Calculated properties

[DFT-HSE06] cubic SrTiO₃ in Pm-3m, +1.5% (001) biaxial strain: computed smallest valence-to-conduction band gap at the same k-point = 3.650 eV; vs experiment: unstrained SrTiO3 (Pm-3m): smallest direct gap = 3.74 eV (photoelectrolysis quantum efficiency)
[GW (G₀W₀@PBE)] MgSnO2 in P4mm: computed smallest valence-to-conduction band gap at the same k-point = 2.834 eV
[DFT-HSE06] In3Al5N8 in P3m1: computed smallest valence-to-conduction band gap at the same k-point = 1.477 eV
[HSEsol] sulvanite Cu₃NbS₄ in P-43m, +2% uniaxial deformation along [001], cell otherwise fixed: computed smallest valence-to-conduction band gap at the same k-point = 3.127 eV
[DFT (LDA)] trigonal GeBi₃SbS₇ in P3m1: computed smallest valence-to-conduction band gap at the same k-point = 0.427 eV
[SCAN] cubic SrHfO₃ in Pm-3m: computed smallest valence-to-conduction band gap at the same k-point = 4.570 eV; vs experiment: SrHfO3 (Pnma): band gap = 6.1 eV (film, spectroscopic ellipsometry)
[DFT-PBE] orthorhombic ordered Si₀.₂₅Ge₀.₇₅ in Cmcm: computed smallest valence-to-conduction band gap at the same k-point = 0.226 eV
[PBEsol0] orthorhombic NaMgF₃ in Pnma, +2.25% (001) biaxial strain: computed smallest valence-to-conduction band gap at the same k-point = 9.799 eV
[DFT (LDA)] AlB3N4 in Imm2: computed smallest valence-to-conduction band gap at the same k-point = 2.824 eV
[HSE06@PBE] Ca2MgZn3O6 in R3, -3% biaxial strain in the (0001) plane: computed smallest valence-to-conduction band gap at the same k-point = 3.446 eV
[PBE0@PBE] InTaO4 in Cmmm, +2% biaxial strain in the (100) plane: computed smallest valence-to-conduction band gap at the same k-point = 4.984 eV
[DFT (LDA)] SrHgPBr in Pmm2, +2% uniaxial strain along [010], other dimensions held: computed smallest valence-to-conduction band gap at the same k-point = 0.699 eV
[GLLB-SC] trigonal CaCd₂P₂ in P-3m1: computed smallest valence-to-conduction band gap at the same k-point = 1.920 eV; vs experiment: band gap = 1.58 eV (powder, photoluminescence)
[HSE03] ordered In₀.₇₅Ga₀.₂₅S, 2D sheet, strained +0.5% along both in-plane axes: computed smallest valence-to-conduction band gap at the same k-point = 2.729 eV
[HSE06@PBE] trigonal YLuAl₂O₆ in P-3m1: computed smallest valence-to-conduction band gap at the same k-point = 5.609 eV
[GLLB-SC] trigonal MoSSe in P-3m1: computed smallest valence-to-conduction band gap at the same k-point = 1.832 eV
[PBE0@PBE] orthorhombic AuAg₂I₃ in Cmcm: computed smallest valence-to-conduction band gap at the same k-point = 1.948 eV
[PBE+D3(BJ)] rhombohedral CsO₃Cl in R3m, -1.5% (11-20) biaxial strain: computed smallest valence-to-conduction band gap at the same k-point = 4.947 eV
[DFT-HSE06] tetragonal MgZn₂O₃ in I-4m2, +2.4% (001) biaxial strain: computed smallest valence-to-conduction band gap at the same k-point = 3.098 eV; vs experiment: MgZn2O3 (alloy, P63mc): band gap = 3.99 eV (film, optical transmission)
[HSE06@PBE] cubic Hf₃N₄ in I-43d: computed smallest valence-to-conduction band gap at the same k-point = 3.067 eV; vs experiment: Hf3N4 (cubic (c-Hf3N4), I-43d): band gap = 1.8 eV
[HSE06@PBE] Zn2InAl3O8 in Cm, +2% uniaxial strain along [100], other dimensions held: computed smallest valence-to-conduction band gap at the same k-point = 3.795 eV
[DFT-PBE] trigonal ordered Ga₀.₅Al₀.₅Sb in P3m1, uniaxial strain ∥ [1-100]: +0.5%: computed smallest valence-to-conduction band gap at the same k-point = 0.250 eV
[GLLB-SC] rhombohedral GaAlO₃ in R3c, uniaxial strain ∥ [0001]: +2.4%: computed smallest valence-to-conduction band gap at the same k-point = 6.310 eV; vs experiment: GaAlO3 (alloy, R-3c): band gap = 6.45 eV (film, XPS energy-loss onset)
[DFT-PBEsol] tetragonal ordered In₀.₅Ga₀.₅N in P-4m2: computed smallest valence-to-conduction band gap at the same k-point = 0.292 eV; vs experiment: In0.5Ga0.5N (alloy, wurtzite, P63mc): band gap = 1.75 eV (film, 295 K, optical absorption)